DFT results

When NpCuPO (space group #129) is calculated with r²SCAN, the ΔEf is -1.9 eV per atom.

We ran r²SCAN on naumannite (Ag₂Se) and found that its ΔEf is -0.1 eV per atom. In the lab, it shows a formation enthalpy of -43 kJ/mol (298 K, thermochemical tables).

When Sc₂C (space group #164) is calculated with r²SCAN, the ΔEf is -0.6 eV per atom.

When AgAlS2 (space group Pna21) is calculated with r²SCAN, the ΔEf is -0.9 eV per atom.

We ran r2SCAN+U on BaCoSiO₄ (space group #173) and found that its ΔEf is -2.7 eV per atom.

When Ba₃CaSi₂O₈ (space group #164) is calculated with r²SCAN, the ΔEf is -3.3 eV per atom.

When BaAl₂As₂O₇ (space group #155) is calculated with r²SCAN, the ΔEf is -2.5 eV per atom.

When SrSiF₆ (space group #166) is calculated with r²SCAN, the ΔEf is -3.8 eV per atom.